Compound	Space group	Case	Theory	Remark	Result	lab value
BN (boron nitride)	-	2D form	HSE06@PBE	-	computed bandgap energy 5.6 eV	-
(0 0 1)-oriented theta-alumina surface	C2/m	21.9 Å film	PBE+rVV10L	-	ionization potential (IP) 6.6 eV	-
PtCu3	C2/m	(010) surface, 4.1 Å film	PBEsol	-	computed bandgap energy 0.0 eV	bulk PtCu3 (disordered fcc (A1), Fm-3m): band gap 0 eV (metallic, no gap)
Hf2S2TeSe	-	sheet	HSE06	-	ionization potential (IP) 5.7 eV	-
(11$\bar{2}$0)-oriented hexagonal Ni$_{3}$CuSn$_{2}$ surface	P$\bar{6}$m2	4.3 Å film	r2SCAN	-	electron work function 4.5 eV	-
baddeleyite (zirconia)	-	-	HSE06	-	computed bandgap energy 5.2 eV	band gap 5.5 eV
Mg3Zn2CdS3Se3	Cm	-	PBEsol	-	electron effective mass 0.16 mₑ	-
trigonal YGaSe$_{3}$	P3m1	neutral v$_{\mathrm{Y}}$ defect, 35-atom cell	HSE06	-	net spin magnetic moment per cell 1 μ_B; largest single-site spin moment (m$_{max}$) 0.317 μ_B	-
(1 1 0)-oriented orthorhombic V$_{3}$GeN surface	Cmcm	11.5 Å film	r2SCAN	-	electron work function 3.9 eV	-
monoclinic Ni$_{4}$SiGe$_{3}$	P2$_{1}$/m	-	PET-OMat-S (machine-learned potential)	-	compression modulus 140 GPa	-
(10$\bar{1}$0)-oriented rhombohedral SrAg$_{4}$Sb$_{2}$ surface	R$\bar{3}$m	5.4 Å film	r2SCAN	-	E$_{surf}$ 0.8 J/m²	-
(0 1 0)-oriented monoclinic TaNbAl$_{6}$ surface	C2/m	7.7 Å film	PBE	-	E$_{surf}$ 2.0 J/m²	-
hexagonal TaWMo$_{2}$Se$_{8}$	P$\bar{6}$m2	Sb$_{\mathrm{Mo}}$ defect, 25% Sb	PBE+rVV10L	-	electronic density of states near the Fermi level (within about 0.4 eV) 0.264 states/eV per atom	-
hexagonal Pd$_{6}$ZnHg	P$\bar{6}$m2	-	PET-OMAD-S (machine-learned potential)	-	transverse sound velocity v$_{t}$ of the polycrystalline aggregate 1.761 km s⁻¹; Debye temperature from elastic constants 240.5 K	-
(0 0 1)-oriented B1 cadmium sulfide surface	-	10.8 Å film	LAK	doubtful: it includes the strain energy of another functional's geometry	E$_{surf}$ 0.3 J/m²	-
(0001)-oriented hexagonal niobium disilicide surface	-	6.6 Å film	LDA	doubtful: it includes the strain energy of another functional's geometry	E$_{surf}$ 2.6 J/m²	-